We ran HSE06 hybrid DFT on AlB2-type CrB2 [P6/mmm] (+1% biaxial strain in the (0001) plane) and found that its theoretical band gap is 0.0 eV. Experiment gives unstrained CrB2 (P6/mmm) a band gap of 0 eV (a metal, no gap).
When orthorhombic PtNiPdSi₂ [Pmc2₁] is calculated with r2SCAN meta-GGA, the theoretical band gap is 0.0 eV.
We ran HSE06 hybrid DFT on CrVO4-type indium vanadate and found that its theoretical band gap is 4.8 eV.
When orthorhombic PdPtCo₂ [Pmmm] (on the lattice of Co2PtCu) is calculated with HSE06 hybrid DFT, the theoretical band gap is 0.0 eV.
We ran HSE06 hybrid DFT on hexagonal AlAgZr [P6̄2m] (on the lattice of ZrPtAl) and found that its theoretical band gap is 0.0 eV.
We ran M05 on 15R-silicon carbide and found that its theoretical band gap is 3.6 eV. Experiment gives it a band gap of 3.05 eV (15R, indirect, exciton gap).
We ran GFN1-xTB (tight binding) on monoclinic Pt₂NbS₄Se₂ [C2/m] (at 3 GPa) and found that its theoretical band gap is 0.0 eV.
When orthorhombic Bi₂MgBa₂ [Cmc2₁] (-2.4% uniaxial strain along [010], other dimensions held) is calculated with HSE06 hybrid DFT, the theoretical band gap is 1.0 eV.
We ran DFT-LDA on orthorhombic ordered Ba₀.₂₅Ca₀.₇₅O [Cmmm] (at 6 GPa) and found that its theoretical band gap is 2.3 eV.
When tetragonal La₄GeTeSe₂ [I4/mmm] (on the lattice of La4SnTeSe2) is calculated with OFR2, the theoretical band gap is 0.0 eV.
We ran HSE06+D3(BJ) on monoclinic C₃₄H₂₂S₄ [C2/m] (at 1 GPa) and found that its theoretical band gap is 1.1 eV.
We ran AM05 on orthorhombic Sn₃SeTe₂ [Immm] and found that its theoretical band gap is 0.0 eV.